{"compound": "Lu2Zr3O9", "space_group": "P1", "method": "r²SCAN", "mass density [g cm⁻³]": 7.47, "energy above the lowest-energy combination of other phases [meV per atom]": 29, "E_coh [eV atom⁻¹]": 7.43}
{"compound": "Co2P", "space_group": "Amm2", "method": "r²SCAN", "magnetic polarization (J = μ_0M) from r2SCAN [T]": 0.00}
{"compound": "GdPtCuZn3 intermetallic", "space_group": "R3m, No. 160", "method": "r2SCAN+rVV10", "ΔEf [eV atom⁻¹]": -0.55}
{"compound": "Li2HfO3 (lithium hafnate)", "space_group": "C2/c, No. 15", "method": "HSE06", "calculated bandgap [eV]": 6.02}
{"compound": "α-SnS", "space_group": "Pnma", "method": "r²SCAN", "r2SCAN electronic dielectric constant": 11.13, "measured": "electronic permittivity 19 (single crystal, along b, 300 K, oscillator fit to polarised far-infrared reflectivity)"}
{"compound": "Ca2IrN3 (calcium iridium nitride)", "space_group": "I4mm, No. 107", "method": "PBE", "ΔEf [eV atom⁻¹]": -0.55}
{"compound": "Ruddlesden-Popper Sr2TiO4", "space_group": "I4/mmm", "method": "r2SCAN+rVV10", "volume [A^3/atom]": 13.5, "measured": "volume 13.58 Å³/atom (diffraction)"}
{"compound": "NaAu2Si2 (sodium gold silicide)", "space_group": "I4/mmm, No. 139", "method": "r²SCAN", "mass density [g cm⁻³]": 8.39, "energy above the lowest-energy combination of other phases [meV per atom]": 72, "E_coh [eV atom⁻¹]": 3.61, "total density of states (TDOS) at EF [per eV per atom]": 0.35}